L12 TiRh₃; LDA; density of states within about 0.2 eV of the Fermi level 0.845 states/eV per atom; mean Fermi velocity 4.331 10⁵ m/s
Cs₂Sr₂Cl₃I₃ (P4̄m2, no. 115); PBEsol; volume 43 Å³/atom
hcp Cd (P63/mmc), at 4 GPa; PET-OMat-S (machine-learned potential) (remark: without LO-TO splitting); highest zone-center phonon frequency 146 cm-1
WMoN₂ (P3̄m1, no. 164), +2% biaxial strain parallel to (0001), zero out-of-plane strain; PBEsol; density of states within about 0.2 eV of the Fermi level 0.446 states/eV per atom; mean Fermi velocity 7.160 10⁵ m/s; energy relative to the unstrained cell 20.00 meV/atom; mean in-plane stress, positive in tension 15.69 GPa
AgCoO2 (R-3m), +1.5% uniaxial strain along [0001], other dimensions held; PBEsol (remark: without LO-TO splitting); highest zone-center phonon frequency 604 cm-1
Be₂RuPt (P4/mmm, no. 123), 2 GPa; SevenNet-0 (machine-learned potential); volume 11 Å³/atom
WC-type HfN; PET-OMAD-S (machine-learned potential); volume 12 Å³/atom; vs observed: HfN (Fm-3m): volume = 11.53 Å³/atom (diffraction)
MgPb (Pmma, no. 51), +2% strain applied along the [010] axis; PBEsol; lattice constant a 5.311 Å; lattice constant b 3.610 Å; lattice constant c 5.303 Å; density 7.562 g/cm³; mean distance to the nearest neighbour 3.205 Å; shortest distance from Mg to its first shell of neighbours 3.205 Å